## Sr2CuAu3Sn4 in P1
DFT (r2SCAN) results
V/N: 24.7 A^3/atom

## FrICl2 in R-3m
DFT (r2SCAN) results
V/N: 37.6 A^3/atom

## ScPd2Ga in P63/mmc
r2SCAN+D3(BJ) results
V/N: 16.7 A^3/atom
experimental value: ScPd2Ga (Fm-3m): volume = 15.97 Å³/atom (diffraction)

## Ti4Ru5Al in P4/mmm
SevenNet-0 (machine-learned potential) results
V/N: 14.5 A^3/atom

## RaSr2F6 in I4/mmm
hybrid DFT (HSE06) results
V/N: 18.1 A^3/atom

## Sb2Te3 (antimony(III) telluride) in C2/m
PET-OMat-S+D3(BJ) (machine-learned potential) results
V/N: 31.9 A^3/atom
experimental value: Sb2Te3 (R-3m): volume = 31.97 Å³/atom (302 K, diffraction)

## PtCo2Ru2Al5 in C2/m
PET-OMat-S (machine-learned potential) results
V/N: 14.4 A^3/atom

## SrGe2As2 in R-3m
r2SCAN+rVV10 results
V/N: 23.7 A^3/atom